Formula & Space group & System & measured & Theory & Remark & Result \\
\hline
TaAsBr & - & neutral tantalum vacancy in a sheet, relative to the pure elements, supercell of 36 atoms & - & r2SCAN meta-GGA & doubtful: it includes the strain energy of another functional's geometry & E_form 1.08 eV \\
YScN2 (yttrium scandium nitride) & P4/nmm & (100) surface plane, 10.1 Å thick film & - & vdW-DF-cx & - & ionization potential (IP) 3.14 eV \\
Ru2Al3 intermetallic & - & thin (001)-oriented layer, about 7 Å thick, with germanium in place of the outermost aluminum & - & DFT (PBEsol) & - & average nearest-neighbor distance ⟨d_NN⟩ 2.570 Å; vertical distance between the top and bottom atoms 5.676 Å; substituent–host nearest-neighbor distance in the film 2.552 Å \\
nickeline (nickel arsenide) & - & (11-20) surface plane, 3.6 Å thick film & - & vdW-DF-C09 & - & work function φ 4.66 eV \\
NiTeSe & P3m1 & Fe substituting for Ni, 1 in 9 & - & MACE-MPA-0 (machine-learned potential) & doubtful: it includes the strain energy of another functional's geometry & substitution energy E_sub 0.32 eV \\
wurtzite AlN & P63mc & (11-20) surface, 9.3 Å film & - & PET-MAD-S 1.6 (machine-learned potential) & - & surface energy γ 2.48 J/m2 \\
AuPt intermetallic & P4/mmm & (110) surface plane, 7.9 Å thick film & - & DFT (PBE) & - & work function φ 5.59 eV \\
CsI & Fm-3m & (001) surface, 15.3 Å film & CsI (Pm-3m): electron affinity = 0.1 eV & HSE06@PBE & - & conduction band minimum below the vacuum level 1.26 eV \\
Ga2AlIn3Se3Te3 & - & two-dimensional crystal & - & revPBE+D3 & doubtful & conduction band minimum below the vacuum level 4.19 eV \\
In2AlSe2S & - & two-dimensional crystal & - & HSE06@PBE & doubtful & ionization potential (IP) 6.36 eV \\
MgCd2ZnS4 (magnesium cadmium zinc sulfide) & P3m1 & - & - & GLLB-SC & - & calculated direct band gap 2.962 eV \\
ZnS & Cm & neutral Zn vacancy (site 1 of 5), 30-atom cell & - & DFT (PBEsol) & - & mean radial displacement of the defect's first coordination shell (positive outward) -0.079 Å; largest displacement of a host atom 0.090 Å \\
SrZn2Ag intermetallic & P4/mmm & (110) surface plane, 9.7 Å thick film & - & RPBE & - & work function φ 2.83 eV \\
lithium iron(III) oxide(001) & I41/amd & 8.1 Å thick film & - & DFT (PBEsol) & - & work function φ 4.33 eV \\
TaSiAs(100) & P4/nmm & 5.3 Å thick film & - & DFT-LDA & - & density of electronic states g(E) within roughly 0.2 eV on either side of the Fermi level 0.883 states/eV per atom \\
GeSi3O8 & C2 & neutral Si vacancy (site 2 of 2), 24-atom cell & - & DFT-LDA & - & mean radial displacement of the defect's first coordination shell (positive outward) -0.261 Å; largest displacement of a host atom 0.578 Å \\
In3Ga5Se8 (indium gallium selenide) & Cm & two-dimensional crystal, 1 monolayer & - & PBE+D3(BJ) & - & average nearest-neighbor distance ⟨d_NN⟩ 2.515 Å; vertical distance between the top and bottom atoms 5.343 Å; lattice parameter a 3.868 Å; b lattice parameter 13.42 Å \\
TiBr2Cl2 & C2 & - & - & HSE06 hybrid DFT & doubtful: it includes the strain energy of another functional's geometry & formation energy referenced to the C2/c phases of TiCl4 and TiBr4 1.497 meV atom⁻¹ \\
BiSb3Se2Te4 & Pm & sheet, 1 layer & - & PBE+D3(BJ) & - & formation energy per atom -0.11 eV per atom \\
MnPtFe6 & P4/mmm & neutral Fe-on-Mn antisite, 32-atom cell, from the pure elements & - & SevenNet-l3i5 (machine-learned potential) & doubtful: it relaxed to a cell whose proportions differ from the given one's by over 8% & E_form 0.34 eV \\
WSeTe & P63mc & - & - & SevenNet-l3i5 (machine-learned potential) & doubtful: it includes the strain energy of another functional's geometry & formation energy per atom -0.30 eV per atom \\
Mg4S3Te & Pm & bismuth atom occupying a tellurium lattice site (site 2 of 2), substitution level 1/4 & - & PBE0 & doubtful & calculated largest gap near E_F 1.203 eV; total magnetization of the cell 0.000 μ_B; maximum local spin moment 0.000 μ_B \\
cubic BZO & Pm-3m & - & shear modulus = 103 GPa (cubic perovskite), Young's modulus = 240.5 GPa (polycrystal, 96% dense, 298 K), Poisson's ratio = 0.237 (polycrystal, 96% dense, 298 K) & DFT-LDA & - & G_H 105.6 GPa; Young's modulus (Voigt–Reuss–Hill average) 263.7 GPa; C11 347.4 GPa; C12 89.14 GPa; C44 92.24 GPa; Voigt-Reuss-Hill Poisson ratio ν_VRH 0.249 \\
Mo & Im-3m & (110) surface, 11.2 Å film & work function = 4.95 eV ((110) face) & r2SCAN meta-GGA & - & work function φ 4.50 eV \\